DFT results

formula	symmetry	case	expt.	functional	remark	result
CuO	P4/nmm	-	CuO (C2/c): volume = 10.13 Å³/atom (diffraction)	rev-vdW-DF2	-	volume per atom 11.8 Å^3/atom
SnGe3	C2/m	-	-	GGA-PBE	doubtful	DOS within ~0.2 eV of EF 0.071 states/eV per atom
B₄N₃P	R3̄m	+3% shear strain between [1-100] and [11-20]	-	r2SCAN+D3(BJ)	-	conduction-band effective mass 0.70 m_0
GaCuMg₄O₆	P2/m	-	-	GGA-PBE	-	calculated lowest direct band-gap energy E_dir 0.818 eV
BiSbSe2Te	-	sheet, +2% uniaxial strain along a shortest lattice vector	-	PET-MAD-S 1.6+D3(BJ) (machine-learned potential)	-	elastic strain energy 2.053 meV atom⁻¹; 2D uniaxial stress σ (positive in tension) 1.057 N/m
AlFe₃Mo₃Ge	Pm	-	-	GGA-PBEsol	-	DOS within ~0.2 eV of EF 0.828 states/eV per atom; spin polarization near the Fermi level -4.17 %; max. atomic spin moment ms 2.157 Bohr magnetons
Al₄P₂BiSb	Pmm2	+2.4% uniaxial strain along [010]	-	GGA-PBEsol	-	volume per atom 25.3 Å^3/atom
Zn₆S₅Te	P3m1	-	-	PET-OMat-S (machine-learned potential)	-	softest optical mode frequency at q = 0 (negative if unstable) 32.70 cm-1
Zn2PCl	P3m1	+1.5% biaxial strain in the (0001) plane	-	PBE+D3(BJ)	-	volume per atom 22.5 Å^3/atom
ordered Mg₀.₂Zn₀.₈O	I4̄	-1% biaxial strain in the (001) plane	-	MACE-MPA-0 (machine-learned potential)	-	elastic strain energy 0.847 meV atom⁻¹; mean in-plane stress (negative in compression) -1.096 GPa
fct PtCo	-	spins alternating (001) planes	PtCo (P4/mmm): ordered moment = 1.7 μB (for Co, on a powder)	GGA-PBE	-	DOS within ~0.4 eV of EF 1.337 states/eV per atom; max. atomic spin moment ms 1.885 Bohr magnetons; direction-averaged Drude plasma frequency 4.525 eV; ab-plane unscreened plasma frequency 4.579 eV; Drude plasma energy ħω_p along the c axis 4.413 eV; (ρλ)_avg over directions 8.368 10⁻¹⁶ Ω m²
hexagonal WSi₂	-	+1.5% biaxial strain in the (10-10) plane	-	PET-OMAD-S (machine-learned potential)	-	elastic strain energy 8.574 meV atom⁻¹; mean in-plane stress (negative in compression) 6.658 GPa
ScKCs₂I₆	Fm3̄m	-	-	GGA-PBEsol	doubtful	conduction-band effective mass 1.58 m_0
WVSi₂	Pmmm	-	-	GGA-PBE	-	polycrystalline transverse sound velocity 3.152 km/s; elastic Debye temperature θD 438.1 K
A7 Sb	-	at 1.5 GPa	-	SevenNet-l3i5 (machine-learned potential)	-	softest optical mode frequency at q = 0 (negative if unstable) 93.98 cm-1
CuAlInO₄	R3m	-	-	GGA-PBEsol	doubtful: it includes the strain energy of another functional's geometry	formation enthalpy -1.79 eV atom⁻¹
Ga₃P₂As	Cc	-1% biaxial strain in the (001) plane	-	GGA-PBEsol	-	reciprocal of the direction-averaged inverse hole effective mass 0.178 m_0; elastic strain energy 2.654 meV atom⁻¹; mean in-plane stress (negative in compression) -1.917 GPa
TiZrSr₂O₆	P4mm	-	-	HSE	-	calculated energy band gap 3.41 eV
AlGa₂Sb₃	Imm2	-3% uniaxial strain along [100], other dimensions held	-	HSE06@PBE	doubtful: the k-mesh, or the interpolation on it, may be too coarse	calculated energy band gap 1.08 eV
Fe₂BiLaO₆	R3	-	-	PET-OMat-S+D3(BJ) (machine-learned potential)	-	C44 65.95 GPa; ν (Hill average) 0.284; polycrystalline longitudinal sound velocity 5.498 km/s; polycrystalline transverse sound velocity 3.022 km/s; elastic Debye temperature θD 433.2 K
ordered Sn₀.₂₅Si₀.₇₅O₂	Immm	+3% biaxial strain in the (010) plane, other dimensions held	-	GGA-PBEsol	-	⟨dNN⟩ 1.834 Å; smallest first-neighbour distance of silicon 1.778 Å; maximum first-shell bond length around silicon 2.047 Å
ordered CdSe₀.₅Te₀.₅	R3m	-	-	SevenNet-0 (machine-learned potential)	-	bulk modulus 36 GPa
B₆N₅P	Amm2	-	-	r²SCAN	-	conduction-band effective mass 0.46 m_0
MnTl₂F₄	P4₁22	-	-	PBE+U	-	volume per atom 20.7 Å^3/atom